First-principles data

tetragonal Cu2Mg in I4/mmm, No. 139, +1.5% axial strain in the [100] direction; WC; density of states within about 0.2 eV of the Fermi level: 0.308 states/eV per atom; mean Fermi velocity: 10.55 10⁵ m/s; uniaxial stress, positive in tension: -0.069 GPa
GeSi5C5Sn in Cm, +1.2% shear strain between [100] and [010]; PET-MAD-S 1.6 (machine-learned potential); energy relative to the unstrained cell: 0.584 meV/atom; shear stress: 1.260 GPa
PbHgTe2 in P3m1; PET-MAD-S 1.6 (machine-learned potential); energy of formation: -0.25 eV/atom
AlN in F-43m; GGA-PBE; volume: 10.7 Å³/atom; vs experiment: AlN (P63mc): volume = 10.43 Å³/atom (diffraction)
tetragonal Ge2HfO8Zr in I-4, No. 82, -1% axial strain in the [110] direction; HSE06@PBE; calculated smallest direct gap: 6.064 eV
SnVS4 in P-3m1; optB86b-vdW; net moment: 0.10 μB/atom
trigonal CN2Nb2Ti in P3m1, No. 156, +2.4% axial strain in the [11-20] direction; r²SCAN; lattice constant a: 3.095 Å; lattice constant c: 7.595 Å; density: 7.120 g/cm³; mean distance to the nearest neighbour: 2.173 Å; shortest distance from Nb to its first shell of neighbours: 2.189 Å; longest distance from Nb to its first shell of neighbours: 2.240 Å
rhombohedral H2O3Si2 in R-3, No. 148; r²SCAN+D3(BJ); lattice constant a: 8.862 Å; lattice constant c: 14.76 Å; density: 2.109 g/cm³; mean distance to the nearest neighbour: 1.526 Å; shortest distance from Si to its first shell of neighbours: 1.452 Å; longest distance from Si to its first shell of neighbours: 1.624 Å; vs experiment: a = 9.053, c = 15.149 Å (29 K, diffraction), density = 1.88 g/cm³ (293 K)
trigonal Ge7Si in P3m1, No. 156, -2.25% axial strain in the [11-20] direction; GFN1-xTB (tight binding); energy relative to the unstrained cell: 3.609 meV/atom; uniaxial stress, positive in tension: -2.229 GPa
rhombohedral Cd5S2Se2Te in R3m, No. 160; RPBE (remark: doubtful: so small a gap may close between the k-points); calculated band gap: 0.04 eV
tetragonal AlInSb2 in P-4m2, No. 115, -0.5% axial strain in the [100] direction; PBE0; calculated band gap: 1.93 eV
HgBa2Ca2Cu3O8 in P4/mmm, +1% biaxial strain in the (001) plane; GGA-PBE; strain normal to the (001) plane: -0.468 %
GaInSe2, ultrathin sheet, +2% in-plane biaxial strain; GGA-PBEsol; ionization energy: 5.78 eV
triclinic Fe2O14P4Sr in P-1, No. 2, ferromagnetic (001) sheets with alternating magnetization; r²SCAN; largest spin moment on one atom: 3.979 μB
tetragonal AsNbSi in P4/nmm, No. 129; GGA-PBEsol; volume: 15.8 Å³/atom; vs experiment: volume = 16.04 Å³/atom (diffraction)
tetragonal Al2NiRu in P4/mmm, No. 123, +2% isotropic strain within the (110) plane; GGA-PBEsol; volume: 12.9 Å³/atom